DFT results

## Y₄PtAu₃Sn₄ (P4̄3m, cubic)
PBEsol results
heat of formation: -0.96 eV/atom

## ZnPCl (P6₃/mmc, hexagonal), (101̄0) slab
r2SCAN results
electron work function: 4.97 eV

## Zr₃NiAl₂N (Fd3̄m, cubic), spin-orbit: if heavy
r2SCAN results
r2SCAN resistivity of a square wire of width 8 nm at 300 K, including any spin-orbit correction: 136.6 μΩ-cm

## tetragonal TlSe (I4/mcm)
r²SCAN+rVV10 results
mass per unit volume: 8.32 g cm⁻³
formation energy with respect to competing phases: -26 meV atom⁻¹
cohesive energy (E_coh): 2.90 eV/atom
experimental value: density 8.15 g/cm³ (tetragonal)

## LiAlTe2 (I-42d)
r²SCAN+rVV10 results
pressure derivative of the average refractive index (dn/dP): 14.48 10⁻³ per GPa
stress-optical constant C_max: 41.14 per TPa
maximum acousto-optic figure of merit M2 for longitudinal waves: 11.84 10⁻¹⁵ s³/kg
maximum n⁷p²/(ρv) for Brillouin scattering: 302 10⁻⁹ m² s/kg

## GeS₂ (P4₂/nmc, tetragonal), bands: hse06, direction: fastest, kelvin: 300, field: 100, length: 50
ensemble Monte Carlo (on r²SCAN's valleys corrected by HSE06) results
electron peak velocity v_peak: 1.34 10⁷ cm/s
applied field needed to bring electrons to 90% of their highest drift velocity: 51 kV/cm
(v_peak − vd(2E_peak))/v_peak for electrons: 17 %
drift velocity of electrons in an electric field of 100 kV/cm: 1.27 10⁷ cm/s
average electron energy at 100 kV/cm: 0.250 eV
transient electron drift velocity averaged over the initial 50 nm at 100 kV/cm: 1.62 10⁷ cm/s

## FeAl₃ (P4₂/mnm, tetragonal)
r2SCAN results
mass per unit volume: 3.73 g cm⁻³
formation energy with respect to competing phases: 19 meV atom⁻¹
cohesive energy (E_coh): 4.07 eV/atom
experimental value: FeAl3 (monoclinic, C2/m): density 3.95 g/cm³

## CaMn4O5 (I-4)
r²SCAN+U results
bulk modulus B0: 110 GPa

## NbGe (Cmcm, orthorhombic)
r2SCAN results
bulk modulus B0: 163 GPa

## SrIn₂P₂ (P6₃/mmc, hexagonal)
r²SCAN+rVV10 results
bulk modulus B0: 59 GPa

## Sc₂RhN (P4mm, tetragonal)
PBEsol results
heat of formation: -1.48 eV/atom

## Pt₂Ag (P6₃/mmc, hexagonal)
r2SCAN results
heat of formation: -0.02 eV/atom

## Cs5ScWO4(BO3)2 (P21)
r2SCAN results
bulk modulus B0: 24 GPa

## V2H (P42/mnm), (101) surface
r2SCAN results
electron work function: 4.03 eV

## SrZn₂Sb₂ (I4/mmm, tetragonal), (001) slab
r²SCAN+rVV10 results
surface formation energy: 0.48 J m⁻²

## pyrite-type MgO₂
r²SCAN+U results
calculated band gap: 4.69 eV
experimental value: MgO2 (Pa-3): optical gap 4.41 eV (nanostructure, UV-Vis absorption)

## LiGa₃SnP₄ (P6₃mc, hexagonal)
Boltzmann equation in r²SCAN+rVV10 results
proportion of κL due to wave-like phonon tunnelling at 300 K (Boltzmann equation, r2SCAN): 0.55 %
lattice thermal conductivity anisotropy κ_max/κ_min at 300 K (dispersion-corrected r2SCAN): 3.9
κ_lat along the lowest-conductivity axis (T = 300 K, r2SCAN+rVV10): 5.41 W m⁻¹ K⁻¹
mean relative phonon linewidth at 300 K (dispersion-corrected r2SCAN): 2.1 %
directionally averaged lattice thermal conductivity κL at 300 K from the r2SCAN phonon BTE: 15.90 W m⁻¹ K⁻¹

## Li₄Al₄Ti₂Nb₄WO₂₅ (P1, triclinic)
r²SCAN, of the electrons alone, at long wavelengths results
optical refractive index: 2.121
optical birefringence: 0.186

## Ru₄Pd₂Ag₇Zn₂Ge₂Si (P4/mmm, tetragonal)
PBEsol results
magnetic moment: 0.00 μB/atom

## NiPtO3 (R-3)
r2SCAN results
magnetic moment: 0.00 μB/atom

## tetragonal Pb₃O₄
r2SCAN results
lattice thermal conductivity along the a axis at 300 K from the Boltzmann transport equation with r2SCAN: 1.39 W m⁻¹ K⁻¹
r2SCAN lattice thermal conductivity κL in the b direction at 300 K from the phonon Boltzmann equation: 1.39 W m⁻¹ K⁻¹
lattice thermal conductivity along the c axis at 300 K (BTE, r2SCAN): 2.18 W m⁻¹ K⁻¹
MFP below which phonons contribute 50% of κ_lat at 300 K (r²SCAN, BTE): 18.9 nm
mean κ_lat at 300 K with no phonon–isotope scattering (r2SCAN phonon BTE): 1.66 W m⁻¹ K⁻¹
Γ_4ph/Γ_total of heat-carrying phonons at 300 K (r2SCAN, BTE): 22.0 %

## LiPdAg₆ (Fm3̄m, cubic), spin-orbit: if heavy
r2SCAN results
phonon-limited resistivity at 300 K along the most conductive direction (r2SCAN, with any spin-orbit correction): 3.75 μΩ-cm
resistivity anisotropy ρ_max/ρ_min (r2SCAN, with any spin-orbit correction): 1.00
electrical resistivity due to phonon scattering at 77 K in the Ziman approximation, using r2SCAN with any correction for spin-orbit interaction: 0.68 μΩ-cm
d ln ρe-ph/dT at T = 300 K (r2SCAN, SOC-corrected where applicable): 0.355 % per K
τ_Drude (300 K, r2SCAN, SOC-corrected where applicable): 34.5 fs
plasma frequency (r2SCAN, with any SOC correction): 6.15 eV

## Ni10Ge3O16 (R-3m), temperature: 300
Boltzmann equation in the hybrid HSE06 results
remark: without scattering by spins
average κL at 300 K (HSE06, BTE): 16.67 W m⁻¹ K⁻¹
smallest principal value of the HSE06 BTE lattice thermal conductivity tensor at 300 K: 16.44 W m⁻¹ K⁻¹
highest-to-lowest directional ratio of lattice thermal conductivity κl at 300 K obtained by solving the BTE with HSE06: 1.04

## Ag₂SnTe₃ (Cmc2₁, orthorhombic)
HSE06 results
calculated band gap: 0.62 eV
experimental value: Ag2SnTe3 (phase not stated): band gap 0.08 eV (electrical)